Calculated properties

Calculations on Hf8Al4CN3 [P-3m1] ((0001) plane strained biaxially by +1.5%) with GGA-PBEsol yield a strain normal to the (0001) plane of -1.154 %.

With GGA-PBEsol, we obtain for Li2Cd2NAs [R3m] a density of 5.579 g/cm³, a mean distance to the nearest neighbour of 2.336 Å, a lattice constant a of 4.134 Å, a lattice constant c of 19.77 Å and a mean distance from the As site to its 8 nearest neighbours of 2.640 Å.

With SevenNet-0+D3(BJ) (machine-learned potential), we obtain for wurtzite CdSe [P63mc] ((0001) plane strained biaxially by -0.75%) a volume of 28.6 Å³/atom. Experiment gives unstrained CdSe (P63mc) a volume of 28.05 Å³/atom (diffraction).

Calculations on Li2MnF5 [C2/c] (+1% strain applied along the [010] axis) with CHGNet 0.3.0 (machine-learned potential) (remark: not the ground state) yield an energy relative to the unstrained cell of 0.208 meV/atom and a uniaxial stress, positive in tension of 0.572 GPa.

Calculations on Cd5S3SeTe [Imm2] with GGA-PBE yield a volume of 28.7 Å³/atom.

Calculations on Sr2NbRuO6 [I4/m] with GGA-PBE (remark: doubtful) yield a density of states within about 0.4 eV of the Fermi level of 0.299 states/eV per atom and a spin polarisation near the Fermi level of -55.38 %.

Calculations on SnSi2O6 [C2] with rigid-ion Morse (force field) yield a volume of 14.8 Å³/atom.

Calculations on RhPtAl2 [P4/mmm] ((001) plane strained biaxially by -2.25%) with GGA-PBEsol yield a lowest optical phonon at the zone centre (negative if imaginary) of 94.50 cm⁻¹.

With GGA-PBE, we obtain for Ba2BiNbO6 [P4/mmm] (on the lattice of Sr2BiNbO6) a density of states within about 0.2 eV of the Fermi level of 0.131 states/eV per atom.

With r2SCAN+rVV10, we obtain for cubic Laves phase ZrV2 ((001) plane strained biaxially by -2.4%) a density of states within about 0.2 eV of the Fermi level of 1.890 states/eV per atom, an energy relative to the unstrained cell of 0.477 meV/atom and a mean in-plane stress, positive in tension of -1.075 GPa.

Calculations on zinc-blende GaSb ((001) plane strained biaxially by +2%) with GGA-PBE yield a volume of 30.7 Å³/atom.

Calculations on WMo2N3 [P-3m1] with GGA-PBEsol yield a density of states within about 0.4 eV of the Fermi level of 0.453 states/eV per atom.

Calculations on CsKSnCl6 [F-43m] (uniaxially strained by -2.4% along [001], zero transverse strain) with MACE-MPA-0 (machine-learned potential) yield an energy relative to the unstrained cell of 0.762 meV/atom and a uniaxial stress, positive in tension of -0.318 GPa.

With HSE06@PBE, we obtain for a 2D form of ordered W0.5Mo0.5Se2 (+2.4% in-plane biaxial strain) (remark: doubtful: the step to a band edge, which was taken from another method's bands, may not hold here) an ionization energy of 5.44 eV.

With PET-OMat-S (machine-learned potential), we obtain for Ag3Cu3In2 [Pmm2] a formation energy of 0.03 eV/atom.

Calculations on ordered Si0.5Ge0.25Sn0.25 [R3m] ((10-10) plane strained biaxially by -3%) with DFT-LDA yield a density of states within about 0.2 eV of the Fermi level of 0.082 states/eV per atom.

Calculations on LiCu2P2 [I4/mmm] with LAK yield a calculated band gap of 0.00 eV.

Calculations on SnSSe [P3m1] (10% unlike-species pairs, P3m1 ordering) with PET-OMat-S+D3(BJ) (machine-learned potential) yield a formation energy of -0.45 eV/atom.

Calculations on LaLuAl2O6 [Imm2] with GGA-PBEsol yield a formation energy of -3.41 eV/atom.

Calculations on AgAl [P-6m2] (uniaxially strained by +2.4% along [0001], zero transverse strain) with GGA-PBE yield a lowest optical phonon at the zone centre (negative if imaginary) of 113.2 cm⁻¹.

Calculations on Ag2CdHgAs2S6 [P1] with rVV10 (remark: doubtful: it includes the strain energy of another functional's geometry) yield a formation energy of -0.29 eV/atom.

Calculations on W2MoN3 [Amm2] with optB86b-vdW (remark: doubtful: it includes the strain energy of another functional's geometry) yield an energy relative to the Imm2 order with 50% unlike pairs of 0.143 meV/atom.

With GGA-PBE, we obtain for Mn3PtAu2Sb3 [P3m1] a net magnetic moment of 1.52 μB/atom.

Calculations on YScAl2O6 [P-3m1] with GGA-PBEsol yield a volume of 11.0 Å³/atom.